Compound, Space group, System, measured, Method, Remark, Result
MoFe2B4, "Immm, #71", -, -, GGA-PBEsol, -, calculated band gap Eg 0.00 eV
ZrSi5C6, P-4m2, -, -, r2SCAN meta-GGA, -, crystal density 3.733 g/cc; average distance from each atom to its closest neighbor 1.920 Å; cell parameter a 3.152 Å; lattice parameter c 13.59 Å; average distance from the Zr site to its 4 nearest neighbors 2.141 Å
RbLuTe2, "P63/mmc, #194", -, -, CAM-B3LYP+SOC, -, lowest zone-centre optic mode frequency (negative when imaginary) 24.30 cm⁻¹
CsLuS2, R-3m, -, "a = 3.98, c = 23.91 Å", GGA-PBEsol, -, cell parameter a 3.951 Å; lattice parameter c 23.72 Å; crystal density 5.779 g/cc; average distance from each atom to its closest neighbor 2.870 Å
Fe2MnPd, Fm-3m, at 20 GPa, -, MS-PBEl, -, magnetization M 1.93 Bohr magnetons per atom
C6H16Al2Cl4N2, "P-1, #2", -, -, AM05, -, calculated direct band gap 5.777 eV
C2H9N4O4Sb, "Cc, #9", -, -, HSE06+D3, -, crystal density 2.371 g/cc; average distance from each atom to its closest neighbor 1.126 Å; cell parameter a 6.579 Å; unit-cell edge length b 7.011 Å; lattice parameter c 16.80 Å; conventional unit cell angle β 96.56 deg
CsAuS, "Cmcm, #63", -, -, r2SCAN meta-GGA, -, ΔEf -0.93 eV per atom
Zr3Rh4Ni, "P4/mmm, #123", -, -, r2SCAN meta-GGA, "doubtful: the average over energy may be far from the value at the Fermi level itself, and can even change the other way", electronic density of states near the Fermi level (within about 0.2 eV) 0.515 states/eV per atom
Sr2Cu2ZrSe5, C2/m, +3% uniaxial strain along [010], -, GGA-PBEsol, -, mean atomic volume 22.8 Å³/atom
BiAlH6, "Fm-3m, #225", -, -, SevenNet-0 (machine-learned potential), -, mean atomic volume 12.8 Å³/atom
Ta5Co4Mo, "P4/mmm, #123", -, -, EAM (force field), -, lowest zone-centre optic mode frequency (negative when imaginary) 51.80 cm⁻¹
Cr8Ir, "I4/mmm, #139", -, -, MVS, -, calculated band gap Eg 0.00 eV
LaCeCu2Ge2, "P-6m2, #187", -, -, HSE06 hybrid DFT, -, calculated band gap Eg 0.00 eV
AgZn2GaO4, "I-42m, #121", at 8 gigapascals, -, GGA-PBEsol, -, electronic density of states near the Fermi level (within about 0.2 eV) 0.176 states/eV per atom
ordered PbMnS0.5Te1.5, "C2/m, #12", -, -, SOGGA, not the ground state, calculated band gap Eg 0.00 eV
Sc4SiPS2, "F222, #22", -, -, GGA-PBEsol, -, electronic density of states near the Fermi level (within about 0.4 eV) 0.262 states/eV per atom
W3MoSe2Te6, P3m1, -, -, HSE06 hybrid DFT, doubtful: it includes the strain energy of another functional's geometry, ΔEf -0.27 eV per atom
InAl3BAs5, R3m, +0.75% shear strain between [11-20] and [1-100], -, HSE06 hybrid DFT, -, calculated band gap Eg 0.25 eV
TiPtNi2Al4, R3m, -, -, SevenNet-0 (machine-learned potential), without LO-TO splitting, highest-frequency Γ mode without LO–TO splitting 321 cm⁻¹
Hf6SnSi, Pm-3, on the lattice of Hf6WSi, -, GGA-PBEsol, -, calculated band gap Eg 0.00 eV
W3Co2Al3, P-62m, +2.4% biaxial strain in the (11-20) plane, -, GGA-PBEsol, -, calculated band gap Eg 0.00 eV
ThBi, "R-3m, #166", uniaxial strain ε = -1% along [0001], -, DFT-LDA, -, electronic density of states near the Fermi level (within about 0.2 eV) 1.113 states/eV per atom; Fermi-surface average of vF 5.168 10⁵ m/s
IrCo5Ni4, "P3m1, #156", at 7.5 gigapascals, -, GGA-PBEsol, -, mean atomic volume 10.7 Å³/atom
MgLa2Cu3Al4, P-4m2, -2.4% biaxial strain in the (100) plane, -, HSE06 hybrid DFT, -, electronic density of states near the Fermi level (within about 0.2 eV) 0.472 states/eV per atom
KAuH2S2, "Pm, #6", -, -, r2SCAN meta-GGA, doubtful, directionally averaged hole effective mass (harmonic mean) 1.945 m_e
Sc3Al3WO12, "R3, #146", -, -, r2SCAN meta-GGA, -, mean atomic volume 10.5 Å³/atom
VSnPtS6, "Cm, #8", -, -, rev-vdW-DF2, -, magnetization M 0.12 Bohr magnetons per atom
C24H15NF6O8S8, "P-1, #2", -, -, DFT-LDA, doubtful: the gap is so narrow that the bands may be inverted, directionally averaged hole effective mass (harmonic mean) 1.629 m_e
Zr2TiCrS8, "P-3m1, #164", in the Zr2TiTaS8 lattice, -, PBEsol+DMFT, -, largest paramagnetic-state d-shell local moment at long times 2.705 Bohr magnetons; largest instantaneous d-shell moment m_inst 3.049 Bohr magnetons
AuCoS2, R-3m, -, -, DFT-LDA, -, mean atomic volume 15.8 Å³/atom
ordered Ta1.5Nb1.5In, "I4mm, #107", -, -, SOGGA, -, electronic density of states near the Fermi level (within about 0.2 eV) 0.572 states/eV per atom